{"compound": "TlAlSi2Te5", "space_group": "P1", "method": "r²SCAN+rVV10", "cell volume per atom [Å³ per atom]": 33.0}
{"compound": "YCo2Si5", "space_group": "P4mm", "method": "r2SCAN", "cell volume per atom [Å³ per atom]": 14.3}
{"compound": "CuB4S2", "space_group": "F23", "method": "r²SCANh", "cell volume per atom [Å³ per atom]": 13.1}
{"compound": "ScB3O6", "space_group": "C2", "method": "r2SCAN", "cell volume per atom [Å³ per atom]": 11.5}
{"compound": "hexagonal lithium phosphide", "space_group": "P6_3/mmc", "method": "r2SCAN", "cell volume per atom [Å³ per atom]": 14.6, "experiment": "volume 14.63 Å³/atom (167 K, diffraction)"}
{"compound": "Y2CuTe3I", "space_group": "P3m1", "method": "r²SCAN+rVV10", "cell volume per atom [Å³ per atom]": 31.7}
{"compound": "Nb2Co3Ga", "space_group": "P6_3/mmc", "system": "nonmagnetic calculation", "method": "r2SCAN", "cell volume per atom [Å³ per atom]": 13.0}
{"compound": "ZrTiO4", "space_group": "C2/m", "method": "HSE06", "cell volume per atom [Å³ per atom]": 13.2}
{"compound": "AsSeS", "space_group": "Fdd2", "method": "r2SCAN", "cell volume per atom [Å³ per atom]": 27.6}
{"compound": "Ti3RhPt2Ge3", "space_group": "Imm2", "method": "r2SCAN", "cell volume per atom [Å³ per atom]": 17.4}
{"compound": "Sr2ZnF6", "space_group": "R-3", "method": "r2SCAN", "cell volume per atom [Å³ per atom]": 14.1}
{"compound": "K3MnO3I", "space_group": "P6_3/m", "method": "r2SCAN", "cell volume per atom [Å³ per atom]": 23.9}
{"compound": "Cr2VO6", "space_group": "P4_2/mnm", "method": "r2SCAN", "cell volume per atom [Å³ per atom]": 9.6}
{"compound": "RbBi2CuTeSe3", "space_group": "Cmcm", "method": "r²SCAN+rVV10", "cell volume per atom [Å³ per atom]": 29.2}
{"compound": "Mg3N2 (magnesium nitride)", "space_group": "P6_3/mmc", "method": "r2SCAN", "cell volume per atom [Å³ per atom]": 12.5}
{"compound": "NaNO3 (sodium nitrate)", "space_group": "Ccc2", "method": "r2SCAN", "cell volume per atom [Å³ per atom]": 19.2, "experiment": "NaNO3 (R-3c): volume 12.69 Å³/atom (diffraction)"}